formula & space group & system & method & remark & result & measured \\
\hline
GeSnSi4N8 & P1 & +2.4% strain applied along the [100] axis & HSE06@PBE & - & computed E_g 4.1 eV & - \\
Ni4SiGe3 & P21/m & - & PET-OMat-S (machine-learned potential) & - & formation enthalpy -0.3 eV per atom & - \\
TiB & Pnma & - & PET-MAD-S 1.6 (machine-learned potential) & - & volume per atom 11 A^3/atom & volume 10.67 Å³/atom (diffraction) \\
IrCoNi2Si4 & Pm & - & SevenNet-0 (machine-learned potential) & - & bulk modulus B 175 GPa & - \\
Lu2ZrN2S2 & P-6m2 & with the lattice vectors of Y2ZrN2S2 & PBE0@PBE & - & computed lowest direct band-gap energy E_dir 3.080 eV & - \\
MnP-type palladium monosilicide & - & - & r²SCAN & - & electronic density of states near the Fermi level (within about 0.2 eV) 0.258 states/eV per atom & - \\
Pt2Si & P-62m & - & WC & - & electronic density of states near the Fermi level (within about 0.2 eV) 0.198 states/eV per atom & - \\
In2GaAlO6 & Cm & +3% biaxial strain in the (001) plane, other dimensions held & MACE-MPA-0 (machine-learned potential) & - & energy difference ΔE with respect to the unstrained lattice 17.10 meV per atom; half-trace of the in-plane stress tensor (compression negative) 7.116 GPa & - \\
GaGe2SbTe5 & P3m1 & under biaxial strain of -1.5% in the (0001) plane & PBE+rVV10L & - & electronic density of states near the Fermi level (within about 0.2 eV) 0.370 states/eV per atom & - \\
FeB-type titanium monosilicide & - & +0.5% strain applied along the [010] axis & PET-OMat-S (machine-learned potential) & without LO-TO splitting & highest optical phonon frequency at Γ 438 cm⁻¹ & - \\
rutile titanium dioxide & - & - & GFN1-xTB (tight binding) & - & average electron effective mass 1.16 m_0 & TiO2 (anatase, I41/amd): electron mass 1 m_e (single crystal) \\
TaWMoP3 & P-6 & - & r²SCAN & - & computed E_g 0.0 eV & - \\
SbP4TaO10 & Pc & - & HSE06+D3(BJ) & - & computed lowest direct band-gap energy E_dir 2.704 eV & - \\
L21 MnNi2Ge & - & under 10 GPa & SevenNet-0 (machine-learned potential) & - & volume per atom 11 A^3/atom & - \\
hexagonal cadmium telluride & - & - & PET-MAD-S 1.6 (machine-learned potential) & - & volume per atom 35 A^3/atom & CdTe (F-43m): volume 34.01 Å³/atom (diffraction) \\
wurtzite indium phosphide & P63mc & under 1 GPa & GFN1-xTB (tight binding) & without LO-TO splitting & highest optical phonon frequency at Γ 344 cm⁻¹ & InP (zincblende, F-43m) at ambient pressure: highest zone-centre phonon 308.2 cm⁻¹ (4.2 K, quoted from earlier work) \\
TlRbAu2O4 & Amm2 & - & LDA & doubtful: it relaxed to a cell whose proportions differ from the given one's by over 8% & volume per atom 18 A^3/atom & - \\
double perovskite strontium magnesium tungstate & I4/m & - & PBE & - & ε_s 23 & - \\
Ta2O5 (tantalum pentoxide) & Pmmn & under biaxial strain of +3% in the (100) plane & PW91 & doubtful & average electron effective mass 0.67 m_0 & - \\
Pb3SnTi2O9 & P4mm & - & PBE & - & density 7.482 g/cm^3; mean distance to the closest neighbouring atom 2.035 Å; length of lattice vector a 3.862 Å; average distance from the Sn site to its 5 nearest neighbors 2.051 Å & - \\
Sb4P3I3 & Pm & under 2 GPa & MACE-MPA-0 (machine-learned potential) & - & volume per atom 30 A^3/atom & - \\
Sr2InNbO6 & Fm-3m & - & PBEsol & - & computed lowest direct band-gap energy E_dir 3.761 eV & - \\
SiGe & Pmma & - & AM05 & - & volume per atom 22 A^3/atom & - \\
K2CuBiI6 & Fm-3m & - & HSE06 & - & computed lowest direct band-gap energy E_dir 2.009 eV & - \\